Computed values

PET-MAD-S 1.6 (machine-learned potential) gives ZrTi2NbN4 in No. 65 an E_form of -1.74 eV/atom.
DFT-r2SCAN predicts that tetragonal TlInTe2 in No. 140 has an E_form of -0.49 eV/atom.
PET-OMAD-S (machine-learned potential) predicts that Au5Hg in P3m1 has an E_form of 0.03 eV/atom.
SevenNet-l3i5 (machine-learned potential) gives cubic ScN an E_form of -1.96 eV/atom. Experiment gives it a formation enthalpy of -284.5 kJ/mol (single crystal, 298 K).
PBE+U predicts that ScSbNi2O6 in No. 146 has an E_form of -2.19 eV/atom.
DFT-r2SCAN gives rhombohedral GeTe an E_form of -0.04 eV/atom. As measured, it has a formation enthalpy of -33.5 kJ/mol.
SevenNet-l3i5 (machine-learned potential) predicts that TaSbO5 in No. 63 has an E_form of -1.89 eV/atom.
MS2 gives Cd3Zn3S5Se in No. 156 (remark: doubtful: it includes the strain energy of another functional's geometry) an E_form of -0.68 eV/atom.
SCAN gives CoNiCuAl3 in No. 38 (remark: doubtful: it includes the strain energy of another functional's geometry) an E_form of -0.59 eV/atom.
SCAN gives Mo4S5SeTe2 in Cm (remark: doubtful: it includes the strain energy of another functional's geometry) an E_form of -0.73 eV/atom.
BLYP gives rocksalt HfN in No. 225 an E_form of -1.65 eV/atom. Experiment gives it a formation enthalpy of -369.3 kJ/mol, or -1.914 eV/atom (298 K).
DFT (LDA) gives CdI2-type MgBr2 in No. 164 an E_form of -1.89 eV/atom. In experiments on it, the formation enthalpy is -524.2 kJ/mol (powder, 298 K, solution calorimetry).
DFT-PBEsol predicts that ZrSiC2 in R3m has an E_form of 0.03 eV/atom.
DFT-PBE predicts that ordered Hf0.5Zr0.5O2 in No. 166 has an E_form of -3.37 eV/atom.
PBE+U gives Co3TlO4 in I4/m an E_form of -1.01 eV/atom.
PET-OMat-S (machine-learned potential) predicts that CdZn4SSe4 in Imm2 has an E_form of -0.70 eV/atom.
RPBE predicts that TaNb2VO10 in No. 6 (remark: doubtful: it includes the strain energy of another functional's geometry) has an E_form of -2.44 eV/atom.
optB86b-vdW predicts that VFeNiGe in No. 216 (remark: doubtful: it includes the strain energy of another functional's geometry) has an E_form of -0.21 eV/atom.
DFT-PBEsol gives LuYHg6 in No. 166 an E_form of -0.40 eV/atom.
DFT-PBE predicts that TiCoPtCu in No. 47 has an E_form of -0.46 eV/atom.
rev-vdW-DF2 gives ScBN2 in No. 25 an E_form of -0.85 eV/atom.
DFT-PBEsol predicts that ordered Cd0.5Zn0.5S0.75Se0.25 in No. 156 has an E_form of -0.66 eV/atom.
DFT-PBEsol gives VGeSi in F222 an E_form of -0.37 eV/atom.
optB88-vdW predicts that Sn3Si7 in I-4m2 (remark: doubtful: it includes the strain energy of another functional's geometry) has an E_form of 0.16 eV/atom.